When Na4CuO3 in Cc is calculated with r2SCAN+U, the thermal-conductivity-weighted median phonon mean free path Λ_50 at 300 K (Boltzmann transport, r2SCAN with Hubbard U) is 1.6 nm and the relative weight of four-phonon processes in the scattering of heat-conducting phonons at 300 K (r2SCAN+U Boltzmann transport) is 26.0 %.
We ran r2SCAN on a (110)-oriented surface of Ruddlesden-Popper La2CoO4 in I4/mmm, No. 139 and found that its surface energy σ is 0.94 J m-2.
When tetravanadium heptoxide in P-1, No. 2 is calculated with r2SCAN+U, the formation energy from the elements is -2.51 eV atom⁻¹. In experiments on it, the formation enthalpy is -2663.6 kJ/mol (298 K).
We ran r2SCAN on TaW2 in Fmmm, No. 69 and found that its formation energy from the elements is -0.07 eV atom⁻¹.
We ran r2SCAN, with independent particles on ordered ScMg0.5Zn1.5 in P-3m1, No. 164 and found that its film extinction coefficient at 365 nm is 2.69 and its thin-film refractive index (n) at λ = 365 nm is 2.37.
We ran r2SCAN on BeGeAs2 in I-42d, No. 122 and found that its computed E_g (direct) is 1.37 eV.
When Na2Te2O7 in Imma, No. 74 is calculated with r2SCANh, the magnetic moment is 0.00 μB/atom.
When the (201) surface of Y3RuGe2 in Pnma is calculated with r2SCAN, the work function Φ is 3.64 eV.
When Ti5Al3C in P63/mcm (wavelength: 633, thickness: 10) is calculated with PBEsol, the minimum plasma energy over polarizations is 2.02 eV, the intermediate-to-maximum principal plasma frequency ratio is 0.41, the reflectivity R(λ = 633 nm) is 54 %, the localized surface plasmon resonance quality factor −ε_1/ε_2 at 633 nm is 0.00, the L* value is 80 and the color coordinate a* is -4.
When Rh3Te2 in Cmcm, No. 63 is calculated with vdW-DF3-opt2, the volume is 18.1 Å3/atom. Experiment gives it a volume of 17.70 Å³/atom (diffraction).
We ran r2SCAN, for the best-conducting or the mean polarisation on U2Co3Ge in P63/mmc (remark: above a zero of ε1 at 0.70 eV that is too damped to count) and found that its lowest plasmon energy (best-conducting or mean polarization) is 17.31 eV.
When Sc4C3 in I-43d is calculated with Boltzmann equation in r2SCAN+rVV10, the average relative linewidth ⟨Γ/ω⟩ at 300 K from the r2SCAN phonon Boltzmann equation is 0.97 %.
We ran a sum over the Fermi surface (r2SCAN on r2SCAN+D4's structure, without spin-orbit coupling) on Sb10Te3 in R-3m, No. 166 and found that its mean plasma frequency is 1.26 eV, its ω_p,min over all directions is 0.90 eV, its ħω_p (largest principal component) is 1.41 eV, its intraband plasma frequency for a-axis polarisation is 1.41 eV, its plasma frequency ω_p along b is 1.41 eV and its unscreened plasma frequency along c is 0.90 eV.
We ran r2SCAN+rVV10 on Sb3AsTe3 in R-3m, No. 166 and found that its computed energy band gap is 0.00 eV.
When YMg2In3 in P4/mmm, No. 123 (spin-orbit: if heavy) is calculated with r2SCAN, the 300 K resistivity of 8-nm-wide square nanowires from r2SCAN, corrected for spin-orbit interaction where applicable is 35.4 μΩ cm.
When Ti8CN2 in C2/m, No. 12 is calculated with r2SCAN, the volume is 13.6 Å3/atom.
We ran r2SCAN on Th2SbN2 in I4/mmm and found that its rigidity modulus is 37.2 GPa and its tensile modulus is 96 GPa.
When Mg2GaSbN4 in Pmn21, No. 31 is calculated with G0W0 with spin-orbit coupling, the computed energy band gap is 3.01 eV.
We ran r2SCAN, intrinsic part, bands filled at 300 K on La4Rh3Au in Pmm2, No. 25 and found that its r2SCAN spin Hall conductivity with spin polarization parallel to the spin current is 167 ħ/e S/cm and its spin Hall conductivity (r2SCAN) is 105 ħ/e S/cm.
When Mg4CoCu3 in Pmm2, No. 25 is calculated with r2SCAN, the B_0 is 68 GPa.
When Ba2ZnOsO6 in Fm-3m, No. 225 is calculated with r2SCAN, the B_0 is 144 GPa.
We ran Meep, on r2SCAN on Nd5ZnSe4 in I4/m, No. 87 and found that its wire-grid polarisation extinction ratio for 365 nm light is 9.0 dB and its TM transmittance of the wire-grid polarizer at 365 nm is 67 %.
When SbAsSe3 in Pnma, No. 62 is calculated with G0W0 from r2SCAN, the onset of fast impact ionization (II) by conduction electrons in one-shot GW is 3.79 eV, the computed E_g (G0W0, as used in the ionization rates) is 0.88 eV, the hole energy at the onset of rapid impact ionization from G₀W₀ is 3.4 eV and the one-shot GW lifetime of electrons 15 eV above the bottom of the conduction band is 0.50 fs.
We ran r2SCAN on a (110)-oriented surface of L10 iron palladium and found that its work function Φ is 4.50 eV.
When Cu2ZnSiTe2Se2 in C2 is calculated with HSE06, the computed energy band gap is 1.57 eV.
We ran HSE06+D3 on ordered Sb2Se0.75S2.25 in P-1, No. 2 and found that its volume is 23.6 Å3/atom.
We ran an optimally tuned hybrid with spin-orbit coupling on In2Ga4O9 in P-3c1, No. 165 and found that its computed energy band gap is 4.41 eV.
We ran r2SCAN on a (114)-oriented surface of Mg2ZrCu in I4/mmm, No. 139 and found that its work function Φ is 3.75 eV.
We ran r2SCAN+U on CaMg30FeO32 in P4/mmm, No. 123 (remark: the magnetic order is undecided) and found that its magnetic moment is 0.06 μB/atom.
When magnesium germanium arsenide in I-42d, No. 122 is calculated with HSE06, the lattice contribution to the thermal conductivity at 300 K, maximum over all directions (Boltzmann transport, HSE06) is 17.13 W/m-K.
We ran r2SCAN+U on BaCuV2O7 in Pnma, No. 62 and found that its ρ_calc is 4.43 g cm⁻³ and its decomposition energy ΔE_d (compound minus competing phases) is -3 meV per atom.
We ran r2SCAN on V2GeN in P63/mmc, No. 194 and found that its ρ_calc is 6.58 g cm⁻³, its decomposition energy ΔE_d (compound minus competing phases) is 50 meV per atom, its atomization energy per atom is 5.31 eV atom⁻¹ and its total density of states (TDOS) at E_F is 0.42 per eV per atom.